Calculated properties

[DFT-PBEsol] CdCoF4 [Cmmm], on the lattice of MgCoF4 (remark: without LO-TO splitting): highest-frequency Γ mode without LO–TO splitting = 630 cm⁻¹
[HSE03] tetragonal chromium arsenate [I4̄]: largest local magnetic moment (spin contribution) = 2.401 μB
[SevenNet-l3i5 (machine-learned potential)] rhombohedral Cr6 P1 Sb5 [R32]: lowest Γ-point phonon frequency excluding acoustic modes (imaginary reported as negative) = 21.08 cm⁻¹
[DFT-PBE] orthorhombic Al4 P1 Sb3 [Amm2], using the Ga₄PSb₃ cell parameters: hole effective mass (harmonic mean over directions) = 0.182 mₑ
[HSEsol] rhombohedral Al1 N2 Sc1 [R3̄m] (remark: doubtful: it includes the strain energy of another functional's geometry): E − E(P4/mmm ordering) = -108.7 meV/atom
[rev-vdW-DF2] orthorhombic Ge1 Se2 Sn1 [Pmc2₁], +1.5% biaxial strain parallel to (001), zero out-of-plane strain: electron effective mass = 0.26 mₑ
[PW91] Ag [Im-3m]: density of states within about 0.2 eV of the Fermi energy = 0.287 states/eV per atom, average electron speed at the Fermi level = 13.74 10⁵ m/s
[DFT (LDA)] rhombohedral Al3 B1 P4 [R3m]: D_calc = 2.491 g cm⁻³, nearest-neighbor distance averaged over all atoms = 2.204 Å, cell parameter a = 3.681 Å, unit-cell parameter c = 36.74 Å, average first-shell bond length around the P site = 2.263 Å
[DFT-PBE] cubic Mg3 Mn20 P6 [Fm3̄m]: mean atomic volume = 12.2 Å³/atom
[DFT-PBE] trigonal Bi1 La1 Li3 P1 [P3m1]: mean atomic volume = 21.1 Å³/atom
[DFT-PBE] tetragonal Ge1 O8 Zr3 [I4̄2m]: theoretical VBM–CBM gap = 4.05 eV
[DFT-PBE] cubic perovskite lead metastannate: mean atomic volume = 14.4 Å³/atom [lab value: PbSnO3 (Fd-3m): volume = 15.39 Å³/atom (diffraction)]
[DFT-PBEsol] anatase HfO2 [I41/amd], at 9 GPa: enthalpy relative to the fluorite phase = 151.8 meV/atom
[DFT-r2SCAN] orthorhombic Hf1 Si4 Zr3 [Pmm2], using the HfTi₃Si₄ cell parameters: density of states within about 0.2 eV of the Fermi energy = 0.387 states/eV per atom
[DFT-PBE] tetragonal Ag1 Al1 Te2 [P4̄2₁m]: density of states within about 0.2 eV of the Fermi energy = 0.111 states/eV per atom
[PET-OMAD-S (machine-learned potential)] monoclinic Al2 Mg3 N4 [C2/c], +1.2% [100] uniaxial strain: strain energy = 0.572 meV/atom, uniaxial stress (tension positive) = 1.380 GPa
[PET-OMat-S (machine-learned potential)] defect chalcopyrite cadmium gallium selenide (remark: without LO-TO splitting): highest-frequency Γ mode without LO–TO splitting = 238 cm⁻¹ [lab value: highest zone-centre phonon = 257 cm⁻¹ (single crystal, room-temperature Raman)]
[DFT-PBEsol] B2 CaTl: mean atomic volume = 27.8 Å³/atom [lab value: volume = 28.47 Å³/atom (diffraction)]
[DFT-PBE] trigonal C8 Si7 Sn1 [P3m1], -3% [0001] uniaxial strain: theoretical smallest direct gap = 2.722 eV
[DFT-r2SCAN] triclinic Cr2 Ge2 K2 O7 [P1]: magnetic moment = 0.00 μ_B/atom
[DFT-r2SCAN] cubic Hf3 O8 Zr1 [Pm3̄m]: formation enthalpy = -3.82 eV/atom
[HSE06@PBE] rhombohedral Hf1 O6 Si1 Zn2 [R3], external pressure of 4 GPa: theoretical VBM–CBM gap = 5.52 eV
[DFT-PBE] hexagonal Mg1 Te4 Y2 [P6̄m2]: mean atomic volume = 40.8 Å³/atom
[DFT-PBE] ScInN2 [R-3m], +0.5% biaxial strain in the (0001) plane (remark: without LO-TO splitting): highest-frequency Γ mode without LO–TO splitting = 588 cm⁻¹
[MACE-MPA-0 (machine-learned potential)] ZrTiN2 [P4/mmm], -1% uniaxial strain along [001]: mean atomic volume = 11.1 Å³/atom
[DFT (LDA)] tetragonal C2 Nb1 Si1 [P4̄m2]: density of states within about 0.2 eV of the Fermi energy = 0.645 states/eV per atom, average electron speed at the Fermi level = 3.409 10⁵ m/s
[WC] monoclinic Cd2 N4 W1 Zn1 [Pc]: hole effective mass (harmonic mean over directions) = 1.287 mₑ
[SevenNet-l3i5+D3(BJ) (machine-learned potential)] hexagonal Mo1 Se4 W1 [P6̄m2], biaxially strained by +2% in the (0001) plane: strain energy = 10.22 meV/atom, direction-averaged in-plane stress σip (positive for tension) = 3.982 GPa
[DFT-HSE06] hexagonal scandium nitride [P6₃mc], using the InN cell parameters: theoretical VBM–CBM gap = 4.08 eV [lab value: unstrained ScN (Fm-3m): band gap = 0.9 eV]
[r²SCAN+rVV10] trigonal C4 Si3 Zr1 [P3m1] (remark: doubtful: it includes the strain energy of another functional's geometry): formation enthalpy = -0.21 eV/atom
[HSE06@PBE] tellurium monoiodide, isolated sheet, biaxial in-plane strain ε = +0.75%: electron affinity = 4.34 eV
[AM05] hexagonal Al3 C6 Zr4 [P6₃/mmc], +3% [0001] uniaxial strain: theoretical VBM–CBM gap = 0.00 eV